{"formula": "Cd2ZnS2Se", "sg": "Imm2", "xc": "DFT (PBEsol)", "a-axis length [Å]": 4.069, "b-axis lattice constant [Å]": 12.16, "unit-cell parameter c [Å]": 5.795, "mass density [g cm⁻³]": 5.020, "mean NN distance [Å]": 2.410, "min. internuclear distance [Å]": 2.318}
{"formula": "Ti3Nb3Al2C4", "sg": "P3m1", "case": "N incorporated on the C sublattice (site 2 of 4), 25% N doping", "xc": "DFT (PBEsol)", "density of states within about 0.4 eV of the Fermi energy [states/eV per atom]": 0.302}
{"formula": "In2GaAlN4", "sg": "Cm", "case": "(010) slab, 8.4 Å thick film", "xc": "DFT (PBE)", "mean NN distance [Å]": 1.952, "film thickness measured between the outermost atomic centers [Å]": 7.159, "min. internuclear distance [Å]": 1.815}
{"formula": "alpha-PbO2-type GeO2", "sg": "Pbcn", "case": "(100) slab, 8.6 Å thick film", "xc": "DFT (r2SCAN)", "mean NN distance [Å]": 1.831, "film thickness measured between the outermost atomic centers [Å]": 8.486, "min. internuclear distance [Å]": 1.765}
{"formula": "zinc-blende GaAs", "sg": "F-43m", "case": "(110) surface, 14.2 Å film", "xc": "HSE06@PBE", "EA [eV]": 3.95, "lab value": "electron affinity 4.07 eV (single crystal, (110) face, photoelectric threshold minus gap)"}
{"formula": "RbCdScN2", "sg": "Pmm2", "case": "K substituting for Rb, 1 in 6", "xc": "DFT (PBE)", "substitution energy E_sub [eV]": -0.03}
{"formula": "Pt3Ni3Ge2Si", "sg": "Pm", "xc": "DFT (r2SCAN)", "remark": "doubtful: it includes the strain energy of another functional's geometry", "formation enthalpy [eV per atom]": -0.42}
{"formula": "SnPtS2Se2", "sg": "C2/m", "xc": "PBE+D3(BJ)", "mean interlayer spacing ⟨d⟩ [Å]": 5.319}
{"formula": "Zr2SSe3", "sg": "Cm", "case": "nanosheet, layer count 2", "xc": "revTPSS", "remark": "doubtful", "EA [eV]": 5.22}
{"formula": "CdHgS2", "sg": "P3m1", "case": "(11-20) slab, 6.2 Å thick film", "xc": "vdW-DF-cx", "calculated direct band gap [eV]": 1.644}
{"formula": "ScH2Cl", "sg": "P6/mmm", "case": "(11-20) slab, 5.4 Å thick film", "xc": "PET-OMat-S (machine-learned potential)", "surface energy γ [J m-2]": 0.51}
{"formula": "CdZnO2", "sg": "R3m", "case": "P incorporated on the O sublattice (next to 3 Cd and 1 Zn), site fraction 1/14", "xc": "DFT (PBE)", "a-axis length [Å]": 3.442, "unit-cell parameter c [Å]": 17.64, "mean distance between the dopant and its 4 nearest neighbours [Å]": 2.417, "lattice volume change on a per-atom basis [%]": 3.272}
{"formula": "Hf7ZrCN7", "sg": "P1", "case": "neutral N vacancy (site 1 of 7), 32-atom host supercell", "xc": "DFT (PBEsol)", "average outward displacement of the defect's nearest neighbors [Å]": 0.037, "largest host-atom relaxation distance [Å]": 0.078}
{"formula": "SrPtGe3", "sg": "I4mm", "case": "(100) slab, 4.5 Å thick film", "xc": "DFT (LDA)", "remark": "doubtful: it includes the strain energy of another functional's geometry", "surface energy γ [J m-2]": 0.98}
{"formula": "BaGe3", "sg": "P63/mmc", "xc": "r²SCAN+D3(BJ)", "remark": "doubtful", "density of states within about 0.2 eV of the Fermi energy [states/eV per atom]": 0.267}
{"formula": "Au2Ag", "sg": "P-3m1", "case": "(0001) slab, 21.1 Å thick film", "xc": "EAM (force field)", "surface energy γ [J m-2]": 1.12}
{"formula": "HfZr2TiSi8", "sg": "Cm", "case": "neutral Si vacancy (site 2 of 6), 24-atom cell, from the pure elements", "xc": "PET-OMAD-S (machine-learned potential)", "formation energy E_f [eV]": 1.19}
{"formula": "WSTe", "sg": "R3m", "case": "nanosheet, layer count 3", "xc": "PBE+D3(BJ)", "remark": "doubtful", "WF [eV]": 2.98}
{"formula": "monoclinic TiO", "xc": "DFT (PBEsol)", "a-axis length [Å]": 9.201, "b-axis lattice constant [Å]": 4.119, "unit-cell parameter c [Å]": 5.755, "mass density [g cm⁻³]": 5.093, "mean NN distance [Å]": 2.017, "angle between the a and c axes of the conventional cell [deg]": 107.4, "lab value": "a = 9.342 Å (polycrystal, powder XRD, on the paper's own axes), density 4.93 g/cm³ (α, monoclinic, theoretical density)"}
{"formula": "PdSi", "sg": "P4/nmm", "case": "(001) slab, 15.1 Å thick film", "xc": "DFT (PBEsol)", "remark": "doubtful: it includes the strain energy of another functional's geometry", "surface energy γ [J m-2]": 1.21}
{"formula": "Si3Ge2Sn", "sg": "P3m1", "case": "biaxially strained by +1% in the ordered crystal's own (0001) plane", "xc": "hybrid DFT (HSE06)", "calculated largest gap near EF [eV]": 0.750, "calculated HOMO-LUMO gap [eV]": 0.750}
{"formula": "rutile-type ZrO2", "sg": "P4_2/mnm", "case": "(001) slab, 8.1 Å thick film", "xc": "DFT (LDA)", "VBM depth below vacuum [eV]": 5.50}
{"formula": "CuAu-type NaBi", "case": "neutral Na on the Bi site, 32-atom supercell, Bi-rich conditions", "xc": "DFT (PBEsol)", "formation energy E_f [eV]": 0.87}
{"formula": "Se2S", "sg": "C2", "xc": "PET-MAD-S 1.6+D3(BJ) (machine-learned potential)", "remark": "doubtful: it relaxed to a cell whose proportions differ from the given one's by over 8%", "cell volume per atom [Å³/atom]": 27.1}
{"formula": "LiB4Ge", "sg": "Pmmm", "case": "neutral B vacancy (site 1 of 2), 24-atom simulation cell, with respect to the elemental phases", "xc": "AM05", "remark": "doubtful: it includes the strain energy of another functional's geometry", "formation energy E_f [eV]": 1.19}
{"formula": "rock-salt ZrN", "sg": "Fm-3m", "xc": "LAK", "density of states within about 0.4 eV of the Fermi energy [states/eV per atom]": 0.320}
{"formula": "MgZnO2", "sg": "P4/mmm", "xc": "DFT (r2SCAN)", "a-axis length [Å]": 2.999, "unit-cell parameter c [Å]": 4.235}
{"formula": "Ag2PdSn", "sg": "P2_1/m", "xc": "SevenNet-l3i5 (machine-learned potential)", "Hill shear modulus [GPa]": 14.88, "Young's modulus (Voigt–Reuss–Hill average) [GPa]": 42.30, "VRH Poisson's ratio": 0.421, "vL (polycrystal) [km/s]": 3.308, "aggregate shear-wave velocity VS [km/s]": 1.221, "Debye temperature from elastic constants [K]": 156.5}
{"formula": "SnO2", "sg": "Pbca", "case": "(010) slab, 4.8 Å thick film", "xc": "DFT (r2SCAN)", "calculated energy band gap [eV]": 2.92, "lab value": "bulk SnO2 (rutile, P42/mnm): band gap 3.5 eV"}
{"formula": "InSe", "sg": "R3m", "case": "nanosheet, layer count 2", "xc": "DFT (LDA)", "EA [eV]": 4.70, "lab value": "InSe (layered, R3m): electron affinity 4.45 eV (few layers)"}
{"formula": "SnSi5C6", "sg": "P3m1", "case": "neutral Si vacancy (site 1 of 5), 48-atom cell", "xc": "DFT (PBEsol)", "calculated largest gap near EF [eV]": 0.639, "calculated HOMO-LUMO gap [eV]": 0.000}
{"formula": "CoCu", "sg": "P-6m2", "case": "(11-20) slab, 4.9 Å thick film", "xc": "DFT (PBE)", "WF [eV]": 4.12}